Compound & Space group & Case & Method & Remark & Result & lab value \\
\hline
ordered AlSb$_{0.25}$P$_{0.25}$As$_{0.5}$ & Pm & - & PET-OMat-S (machine-learned potential) & without LO-TO splitting & highest Γ-point phonon frequency 391 1/cm & - \\
NaV$_2$S$_4$ & P2/m & constrained to the NaCr$_2$S$_4$ lattice & HSE06 & - & maximum atom-resolved spin moment 1.510 Bohr magnetons & - \\
Zn$_4$As$_2$Se & P$\bar{6}$m2 & - & r²SCAN & - & average volume per atom 23.8 Å³/atom & - \\
SrCo2As2 & I4/mmm & +4.5% shear strain between [001] and [110] & r²SCAN & - & net magnetization 0.24 μB per atom & - \\
NiCuAl2 & P4/mmm & - & PBEsol & - & heat of formation -0.47 eV/atom & - \\
ordered Ba$_{0.5}$Sr$_{0.5}$ZrO$_3$ & Amm2 & biaxially strained by +3% in the (010) plane, cell otherwise fixed & PET-OMat-S (machine-learned potential) & - & elastic strain energy 25.33 meV atom⁻¹; mean in-plane normal stress in the tension-positive convention 8.246 GPa & - \\
CdTa$_2$O$_6$ & P4$_2$/mnm & constrained to the MgTa$_2$O$_6$ lattice & LDA & - & theoretical minimum direct band gap 3.012 eV & - \\
Hf$_3$N$_2$ & R3m & - & PBEsol & - & N(E) within ~0.2 eV of E$_F$ 0.588 states/eV per atom & - \\
Zr2InC MAX phase & P63/mmc & - & PBEsol & - & N(E) within ~0.2 eV of E$_F$ 0.283 states/eV per atom & - \\
1T-SnSe$_2$ & P$\bar{3}$m1 & +2% strain applied along the [1$\bar{1}$00] axis & HSE06@PBE & - & theoretical minimum direct band gap 1.233 eV & unstrained SnSe2 (CdI2 type (C6), P-3m1): smallest direct gap 1.62 eV (direct transition, optical absorption) \\
SiGe$_{11}$ & P3m1 & - & PBE & - & lattice constant a 4.040 Å; lattice parameter c 20.00 Å; crystallographic density D$_x$ 4.859 g/cm³; ⟨d$_{NN}$⟩ 2.474 Å; smallest first-neighbour distance of silicon 2.442 Å; longest Si bond length in the first coordination shell 2.461 Å & - \\
GeSb$_2$SeTe$_3$ & - & free-standing 2D crystal, +2% uniaxial strain along the shortest lattice vector & PBEsol & doubtful & EA 5.39 eV & - \\
ordered Zn$_{0.5}$Hg$_{0.5}$Se$_{0.75}$Te$_{0.25}$ & Pm & +2.4% strain applied along the [100] axis & Stillinger-Weber (force field) & - & average volume per atom 26.8 Å³/atom & - \\
LaNiGa2 & Cmmm & +2.25% biaxial strain in the (001) plane, other dimensions held & PBE & - & N(E) within ~0.2 eV of E$_F$ 0.677 states/eV per atom & - \\
CoNi & Imma & - & MEAM (force field) & - & ΔE vs. R$\bar{3}$m order 3.511 meV atom⁻¹ & - \\
NiSi & Pmmn & P = 12 GPa & PBE & - & N(E) within ~0.2 eV of E$_F$ 0.267 states/eV per atom; avg. Fermi velocity v$_F$ 5.949 10⁵ m/s & - \\
antifluorite Li2S & Fm-3m & - & PBE & - & lowest zone-center optical phonon frequency (negative if imaginary) 319.2 1/cm; relative permittivity ε$_r$ (electronic contribution, averaged over directions) 3.874; n$_{avg}$ (long-wavelength limit, mean over directions) 1.968; optical anisotropy Δn (n$_e$ − n$_o$) 0.000 & - \\
Na$_2$CuF$_4$ & P2$_1$/c & +2% strain applied along the [010] axis & PBE+D4 & - & net magnetization 0.14 μB per atom & - \\
Na$_2$Pt & P6$_3$/mmc & - & MACE-MPA-0 (machine-learned potential) & without LO-TO splitting & highest Γ-point phonon frequency 216 1/cm & - \\
8H-SiC & - & biaxially strained by +3% in the (10$\bar{1}$0) plane, cell otherwise fixed & HSE06@PBE & - & theoretical minimum direct band gap 3.820 eV & unstrained SiC (cubic, F-43m): smallest direct gap 6.0 eV (300 K) \\
diamond (C) & - & - & GFN1-xTB (tight binding) & - & bulk modulus B$_0$ 530 GPa & bulk modulus 443 GPa (diamond) \\
ZnTeCl & P21/m & - & r2SCAN+D3(BJ) & - & heat of formation -0.74 eV/atom & - \\
ordered CuIn$_{0.5}$Al$_{0.5}$O$_2$ & P$\bar{6}$m2 & +1% strain applied along the [0001] axis & BLYP+D3(BJ) & - & theoretical VBM–CBM gap 0.56 eV & - \\
Nb$_5$As$_6$ & P6$_3$/mcm & - & r²SCAN & - & heat of formation -0.49 eV/atom & - \\
PNbAs$_2$I$_2$ & Imm2 & - & PET-OMAD-S (machine-learned potential) & - & bulk modulus B$_0$ 20 GPa & - \\
ordered PbS$_{0.5}$Se$_{0.5}$ & P4/mmm & - & optB88-vdW & - & heat of formation -0.68 eV/atom & - \\
TiO$_2$-II & - & -0.5% strain applied along the [001] axis & PBEsol & - & lowest zone-center optical phonon frequency (negative if imaginary) 146.4 1/cm & - \\
t-HfO$_2$ & - & -1% isotropic strain within the (110) plane & HSE06@PBE & - & theoretical minimum direct band gap 6.499 eV & unstrained HfO2 (phase not stated): smallest direct gap 5.9 eV \\
Nb$_2$MnRu$_5$C$_2$ & P4/mbm & - & PBE & - & heat of formation -0.04 eV/atom & - \\
rutile WO$_2$ & P4$_2$/mnm & - & PBEsol & - & average volume per atom 10.9 Å³/atom & WO2 (P21/c): volume 11.09 Å³/atom (diffraction) \\
Mg2Cd3ZnTe6 & C222 & +0.5% uniaxial strain along [100] & PBE & - & average volume per atom 34.5 Å³/atom & - \\
Nb & Im$\bar{3}$m & - & LDA & - & N(E) within ~0.2 eV of E$_F$ 1.434 states/eV per atom; avg. Fermi velocity v$_F$ 5.883 10⁵ m/s & - \\